| formula | symmetry | method | remark | ΔEf [eV per atom] | experiment |
|---|---|---|---|---|---|
| cubic NbCoSi | F-43m | rSCAN | - | -0.64 | - |
| rhombohedral LaNiZnSi | R3m | HSE | - | -0.55 | - |
| CuZn2Ge | P63/mmc | DFT-LDA | doubtful: it includes the strain energy of another functional's geometry | 0.14 | - |
| trigonal MnCdZnO3 | P-3m1 | r²SCAN+rVV10 | not the ground state | -1.58 | - |
| trigonal TiSb2O6F2 | P-3 | r²SCAN+D3(BJ) | - | -1.97 | - |
| tetragonal Cd5STe4 | I-4m2 | MS1 | - | -0.48 | - |
| rhombohedral Ga2ZnGeO6 | R3 | optB86b-vdW | - | -1.90 | - |
| orthorhombic HfVTi2N4 | Pmmm | PET-MAD-S 1.6 (machine-learned potential) | - | -1.77 | - |
| tetragonal barium molybdate(VI) | I41/amd | r²SCAN+rVV10 | - | -2.74 | BaMoO4 (I41/a): formation enthalpy -1547 kJ/mol, or -2.673 eV/atom (powder, 298.15 K, solution calorimetry) |
| tetragonal In2Al2NAs3 | P-4m2 | GGA-PBEsol | - | -0.17 | - |
| monoclinic K3GeSe3 | C2/m | PET-MAD-S 1.6 (machine-learned potential) | - | -1.19 | - |
| orthorhombic Mo2PtCo | Pmm2 | PET-OMat-S (machine-learned potential) | - | -0.13 | - |
| orthorhombic Mg3Ta2NbPt6 | Cmmm | r²SCAN | - | -0.81 | - |
| BaSr3Hg4In4 | Pm | PET-OMat-S (machine-learned potential) | - | -0.48 | - |
| monoclinic Sn2ZrTiS4Se4 | C2/m | r²SCAN+D3(BJ) | - | -0.97 | - |
| orthorhombic V2Co3Ni | Cmmm | DFT-LDA | - | -0.24 | - |
| orthorhombic BeCu2Br2Cl2 | Fmm2 | DFT-LDA | doubtful: it includes the strain energy of another functional's geometry | -0.90 | - |
| magnesium metagermanate ilmenite | - | DFT-LDA | doubtful: it includes the strain energy of another functional's geometry | -2.50 | MgGeO3 (phase not stated): formation enthalpy -1208.3 kJ/mol, or -2.5046 eV/atom (298 K) |
| rhombohedral Ba3Sb2S4Te2 | R-3m | r²SCAN | doubtful: it includes the strain energy of another functional's geometry | -1.36 | - |
| monoclinic Al3Ga5P3As4Sb | Pm | PET-OMat-S+D3(BJ) (machine-learned potential) | - | -0.32 | - |
| orthorhombic Ca2Pt2Cd | Immm | AM05 | doubtful: it includes the strain energy of another functional's geometry | -0.73 | - |
| tetragonal ZrNi5As | P4/mmm | r²SCAN | - | -0.32 | - |
| trigonal Zr2Sn3S10 | P-3m1 | MACE-MPA-0+D3(BJ) (machine-learned potential) | - | -0.99 | - |
| monoclinic Ga3BNAs3 | Cm | DFT-LDA | - | -0.13 | - |
| tetragonal BaIn2Se4 | I422 | MACE-MPA-0 (machine-learned potential) | - | -1.02 | - |
| Ag4InSn3Sb4 | Pm | PET-OMat-S (machine-learned potential) | - | 0.05 | - |
| HfTiWPd | P4mm | r²SCAN | - | -0.35 | - |
| cubic Ti6ZnAl | Pm-3 | GGA-PBEsol | - | -0.19 | - |
| Ta3NbW2Mo2 | Pmm2 | GGA-PBEsol | - | -0.13 | - |
| ScAlF6 | Fm-3m | SOGGA11 | - | -3.53 | - |
| tetragonal VPdGa2 | P4/mmm | r²SCAN-L | - | -0.33 | - |
| Mg2Cu | P63/mmc | r²SCAN+rVV10 | - | 0.00 | Mg2Cu (Fddd): formation enthalpy -28.65 kJ/mol (calorimetry) |